First-principles data

B4SbP3 (space group #215)
functional: PBEsol
remark: doubtful
average ε∞: 10.33
n_avg (long-wavelength limit, mean over directions): 3.215

Ga5AlP6 (space group #156), substitutional zinc on the aluminum site (ZnAl), 1 in every 4 substituted
functional: PBE
remark: doubtful
net spin magnetic moment per cell: 0.306 μ_B
maximum local spin moment: 0.024 μ_B

Sr2TiNbO6 (space group #225)
functional: LDA
remark: doubtful: it includes the strain energy of another functional's geometry
SrNbO3–SrTiO3 mixing energy (Pm-3m endmembers as reference): -23.35 meV/atom

Mn3Au3Sn2 (space group #38)
functional: AM05
magnetic moment per atom: 1.4 μB per atom

Ga2AlAs3(100) surface (space group #44), 10.1-Å-thick slab
functional: PET-OMat-S (machine-learned potential)
E_surf: 0.6 J m⁻²

Zn3STe2 (space group I-4m2), (100) surface, 4.2 Å film
functional: HSE06
calculated smallest direct gap: 2.752 eV

AuCu3-type ScIn3(111) surface, 10.3-Å-thick slab
functional: LDA
remark: doubtful: it includes the strain energy of another functional's geometry
E_surf: 0.8 J m⁻²

ordered Ta0.75Nb0.25C (space group #187), neutral niobium vacancy defect (VNb), 32-atom simulation cell, with respect to the elemental phases
functional: MS2
remark: doubtful: it includes the strain energy of another functional's geometry
defect formation enthalpy ΔHf: 4.2 eV

rock-salt lanthanum monosulfide(001) surface (space group #225), 8.7-Å-thick slab
functional: PBE
calculated energy band gap: 0.0 eV
experiment: bulk LaS (Fm-3m): band gap = 0 eV (a metal, no gap)

Na2Mn2AsSb (space group #99), substitutional tin on the antimony site (SnSb), 1 in every 4 substituted
functional: PBEsol
remark: not the ground state
length of lattice vector a: 3.935 Å
unit-cell parameter c: 7.531 Å
mean dopant-site bond length (CN = 4): 2.609 Å
relative change in volume per atom: 0.788 %

ScInGa2Al4O12 (space group P1)
functional: PBEsol
formation energy from the elements: -2.7 eV/atom

RhWO2S2(010) surface (space group #65), 16.0-Å-thick slab
functional: PBEsol
E_surf: 0.8 J m⁻²

Si2CGe (space group #160), substitutional phosphorus on the germanium site (PGe), 14.3% P doping
functional: PBEsol
density of states within about 0.4 eV of the Fermi energy: 0.181 states/eV per atom

Nb3V3As2 (space group R32)
functional: PBE
density of states within about 0.4 eV of the Fermi energy: 0.665 states/eV per atom

Cu7Zn (space group #10), neutral zinc vacancy defect (VZn), 32-atom host supercell, Zn-rich regime
functional: r²SCAN+rVV10
remark: doubtful: it includes the strain energy of another functional's geometry
defect formation enthalpy ΔHf: 1.3 eV

InGa3Se2S2 (space group #156), substitutional chlorine on the sulfur site (ClS) (next to 3 In), 1 in every 8 substituted
functional: LDA
calculated energy separation between the highest filled and lowest empty states: 0.000 eV